Simulation summary

Within GGA-PBEsol, Co in Fm-3m (+2.4% biaxial strain in the (001) plane) is found to have a net magnetization of 1.63 μB per atom. Experimentally, unstrained Co (close-packed cubic, Fm-3m) has a saturation moment per atom of 1.7 μB.

Within LAK, NaFeO2 in C2/m (-1.5% biaxial strain in the (001) plane) is found to have a net magnetization of 0.00 μB per atom. As measured, unstrained NaFeO2 (R-3m) has a saturation moment per atom of 1.25 μB (in a saturating field, pulsed-field magnetization to 25 T).

Co2NiCu2 in R3m, rhombohedral (biaxial ε∥ = -1.5%, (0001) plane) was studied in DFT-LDA, where its net magnetization equals 0.71 μB per atom.

FeMoSi2 in P21, monoclinic (under biaxial strain of +2% in the (001) plane, other dimensions fixed) was studied in GGA-PBEsol, where its net magnetization equals 0.14 μB per atom.

Mn2CuAgIn8 in P422, tetragonal was studied in GGA-PBE, where its net magnetization equals 0.00 μB per atom.

Within GGA-PBEsol, HfCoNiSi2 in I-4m2, tetragonal ([110] axis strained uniaxially by -0.5%) is found to have a net magnetization of 0.05 μB per atom.

SmPd2Ga2 in I4/mmm (+1% biaxial strain in the (110) plane) was studied in DFT-LDA, where its net magnetization equals 1.19 μB per atom.

MnFePt6 in P4/mmm, tetragonal (biaxial ε∥ = -1.6%, (100) plane) was studied in GGA-PBE, where its net magnetization equals 1.09 μB per atom.

Co3Ni in P-6m2, hexagonal was studied in GGA-PBEsol, where its net magnetization equals 1.37 μB per atom.

Within GGA-PBEsol, FeNiO2 in P4/mmm, tetragonal (biaxial ε∥ = -1.5%, (001) plane) is found to have a net magnetization of 1.39 μB per atom.

Within DFT-LDA, HfTaFe4 in P63mc, hexagonal (biaxial ε∥ = +1.5%, (0001) plane) is found to have a net magnetization of 0.85 μB per atom.

Within DFT-LDA, hexagonal YFO in P63/mmc, hexagonal (biaxial ε∥ = +4.5%, (0001) plane) (remark: not the ground state) is found to have a net magnetization of 0.69 μB per atom.

Within GGA-PBEsol, AuBiCr2O6 in Pmm2, orthorhombic is found to have a net magnetization of 0.40 μB per atom.

FeCo2Pd2 in I4/mmm, tetragonal was studied in RPBE, where its net magnetization equals 1.40 μB per atom.

Within r2SCAN meta-GGA, Fe2CoPd in P4/mmm, tetragonal is found to have a net magnetization of 2.06 μB per atom.

MnPd in R-3m was studied in GGA-PBEsol (remark: not the ground state), where its net magnetization equals 2.13 μB per atom.